{"formula": "δ-niobium nitride", "xc": "DFT (PBE)", "mean density of states in a window of roughly ±0.2 eV centred on EF [states/eV per atom]": 0.465, "mean Fermi velocity ⟨vF⟩ [10⁵ m/s]": 8.381}
{"formula": "tetragonal Li6NBr3", "sg": "I4/m", "case": "-4.5% axial strain in the [100] direction", "xc": "CHGNet 0.3.0 (machine-learned potential)", "volume per atom [A^3/atom]": 17.8, "lab value": "unstrained Li6NBr3 (Fm-3m): volume 17.59 Å³/atom (diffraction)"}
{"formula": "WMo2CrN4", "sg": "P-3m1", "xc": "DFT (LDA)", "mean density of states in a window of roughly ±0.2 eV centred on EF [states/eV per atom]": 0.498}
{"formula": "tetragonal PbF4 (lead tetrafluoride)", "sg": "I4/mmm", "case": "P = 2 GPa", "xc": "MACE-MPA-0+D3(BJ) (machine-learned potential)", "volume per atom [A^3/atom]": 14.4, "lab value": "PbF4 (I4/mmm) at ambient pressure: volume 14.48 Å³/atom (diffraction)"}
{"formula": "tetragonal Ca2RuSnO6", "sg": "P4/mmm", "xc": "DFT (PBE)", "volume per atom [A^3/atom]": 12.8}
{"formula": "ordered Ge0.5Sn0.5Se2", "case": "two-dimensional structure, ε_biax = +3.2% in plane", "xc": "DFT (PBE)", "nearest-neighbor distance averaged over all atoms [Å]": 2.662, "separation of the outermost nuclei along the surface normal [Å]": 3.063, "shortest bond length from Sn to its first coordination sphere [Å]": 2.756, "maximum first-shell bond length around tin [Å]": 2.770}
{"formula": "monoclinic In5GaP2Sb4", "sg": "Cm", "case": "+2% biaxial strain parallel to (001)", "xc": "DFT (PBE)", "volume per atom [A^3/atom]": 32.8}
{"formula": "tetragonal InGa2As3", "sg": "I-4m2", "xc": "RPBE", "computed lowest direct bandgap [eV]": 0.185}
{"formula": "cubic Cs2PbF6", "sg": "Fm-3m", "case": "cell parameters taken from Cs2GeF6", "xc": "PBE+D3", "Poisson's ratio νH in the Hill approximation": 0.357, "polycrystalline P-wave velocity [km/s]": 2.635, "transverse sound velocity vt of the polycrystalline aggregate [km/s]": 1.242, "ΘD (elastic) [K]": 152.1}
{"formula": "orthorhombic BiCu2Sn", "sg": "Pmmn", "xc": "PET-OMat-S (machine-learned potential)", "lowest zone-center optical phonon frequency (negative if imaginary) [cm^-1]": 37.59}
{"formula": "rock-salt lithium chloride", "sg": "Fm-3m", "xc": "DFT (PBEsol)", "remark": "without LO-TO splitting", "highest phonon wavenumber at q = 0 (without LO–TO splitting) [cm^-1]": 207, "lab value": "LiCl (Fm-3m): highest zone-centre phonon 201 cm⁻¹ (film, far-infrared transmission)"}
{"formula": "triclinic Hf3ZrTi2N6", "sg": "P-1", "case": "+0.8% biaxial strain parallel to (001)", "xc": "DFT (r2SCAN)", "maximum first-shell bond length around nitrogen [Å]": 2.272, "lattice strain Δd/d0 of the (001) planes [%]": -0.600}
{"formula": "trigonal TaCrAlC", "sg": "P-3m1", "case": "P = 5 GPa", "xc": "DFT (r2SCAN)", "volume change [%]": -2.299}
{"formula": "tetragonal LaSi2TaO8", "sg": "I-4m2", "xc": "revPBE", "remark": "doubtful", "effective mass of electrons [mₑ]": 2.38}
{"formula": "tetragonal LiFePO4 (lithium iron phosphate)", "sg": "I-4", "xc": "DFT (PBEsol)", "density [g/cm³]": 3.138, "nearest-neighbor distance averaged over all atoms [Å]": 1.675, "unit-cell edge length a [Å]": 4.309, "lattice constant c [Å]": 8.994, "shortest Fe nearest-neighbor distance [Å]": 1.970, "lab value": "LiFePO4 (olivine, Pnma): density 3.6 g/cm³ (theoretical (X-ray) density)"}
{"formula": "monoclinic Sc3AlGaN5", "sg": "Cm", "xc": "DFT (PBEsol)", "average nearest-neighbor distance at the 6-coordinate Al site [Å]": 2.112}
{"formula": "rhombohedral GaLaO3", "sg": "R-3c", "case": "+2.4% biaxial strain parallel to (0001)", "xc": "DFT (r2SCAN)", "computed VBM–CBM gap [eV]": 3.95, "lab value": "unstrained GaLaO3 (Pnma): band gap 4.4 eV"}
{"formula": "MgCu2-type ZrZn2", "case": "uniaxial strain ∥ [001]: -3%, transverse dimensions constant", "xc": "DFT (PBEsol)", "computed VBM–CBM gap [eV]": 0.00, "lab value": "unstrained ZrZn2 (Fd-3m): band gap 0 eV (a metal, no gap)"}
{"formula": "hexagonal BaHfS3 (barium hafnium sulfide)", "sg": "P6_3/mmc", "xc": "PET-OMat-S (machine-learned potential)", "volume per atom [A^3/atom]": 25.8}
{"formula": "ZrOS", "sg": "I-4m2", "xc": "DFT (PBEsol)", "remark": "doubtful: the gap is so narrow that the bands may be inverted", "effective mass of electrons [mₑ]": 0.17}
{"formula": "tetragonal Ca2PbSnO6", "sg": "I4/m", "case": "P = 6 GPa", "xc": "DFT (PBE)", "remark": "doubtful", "orientationally averaged effective hole mass (harmonic average) [mₑ]": 1.494}
{"formula": "hexagonal AlVN2H", "sg": "P-6m2", "case": "+2% biaxial strain parallel to (0001)", "xc": "PET-OMat-S (machine-learned potential)", "volume per atom [A^3/atom]": 9.3}
{"formula": "rhombohedral ordered Si0.5Ge0.5", "sg": "R-3m", "xc": "PET-OMAD-S (machine-learned potential)", "Hill-averaged shear modulus GH [GPa]": 45.41, "VRH Young's modulus [GPa]": 113.6, "elastic stiffness constant C11 [GPa]": 144.8, "elastic stiffness constant C12 [GPa]": 47.32, "elastic stiffness constant C13 [GPa]": 36.81, "elastic stiffness constant C33 [GPa]": 151.9}
{"formula": "wurtzite indium arsenide", "sg": "P6_3mc", "case": "-1% biaxial strain parallel to (11-20)", "xc": "GFN1-xTB (tight binding)", "volume per atom [A^3/atom]": 27.9, "lab value": "unstrained InAs (F-43m): volume 27.79 Å³/atom (diffraction)"}
{"formula": "MgAl2S2Se2", "sg": "R-3m", "case": "-0.8% biaxial strain in the (0001) plane", "xc": "PBE+D3(BJ)", "volume per atom [A^3/atom]": 21.8}
{"formula": "wurtzite zinc selenide", "case": "+3% biaxial (0001) strain at constant perpendicular cell length", "xc": "DFT (PBEsol)", "E_strain [meV/atom]": 17.33, "average of the two in-plane principal stresses (tension taken as positive) [GPa]": 4.037}
{"formula": "hexagonal ordered Ti0.5Zr0.5Se2", "sg": "P-6m2", "xc": "PBE+D3(BJ)", "remark": "doubtful", "mean density of states in a window of roughly ±0.2 eV centred on EF [states/eV per atom]": 0.313}
{"formula": "rhombohedral ordered AlAs0.5Sb0.5", "sg": "R3m", "case": "+1.6% biaxial (0001) strain at constant perpendicular cell length", "xc": "PBE+D3", "orientationally averaged effective hole mass (harmonic average) [mₑ]": 0.169, "average of the two in-plane principal stresses (tension taken as positive) [GPa]": 2.146}
{"formula": "AlSb (aluminum antimonide)", "case": "two-dimensional structure, uniaxially strained in-plane by -1.5%, normal to a shortest lattice vector", "xc": "DFT (PBEsol)", "computed VBM–CBM gap [eV]": 0.00}
{"formula": "rhombohedral KTiPCl", "sg": "R3m", "xc": "MACE-MPA-0 (machine-learned potential)", "lowest zone-center optical phonon frequency (negative if imaginary) [cm^-1]": 51.71}
{"formula": "tetragonal Sb2O3 (antimony trioxide)", "sg": "P4_2/mcm", "xc": "DFT (PBEsol)", "volume per atom [A^3/atom]": 14.6, "lab value": "Sb2O3 (Fd-3m): volume 17.34 Å³/atom (diffraction)"}
{"formula": "WMoO6", "sg": "Fm-3m", "case": "+1.2% biaxial strain in the (001) plane", "xc": "DFT (PBE)", "volume per atom [A^3/atom]": 14.3}